Q: What does r2SCAN+rVV10 give for C₄H₆AgN₃ (I4̄2d)?
A: The volume is 9.7 A^3/atom.
As measured, it has a volume of 10.36 Å³/atom (291 K, diffraction).

Task: estimate the DFT (r2SCAN) result for the Ce-Mn-Al compound CeMn₂Al₁₀ (Cmcm).
Answer: volume 16.3 A^3/atom

Task: estimate the DFT (r2SCAN) result for La$_{2}$InSn$_{9}$ (P4/mmm).
Answer: volume 27.5 A^3/atom

Q: What does DFT (r2SCAN) give for La$_{8}$ScIn$_{2}$ (Immm)?
A: The volume is 34.3 A^3/atom.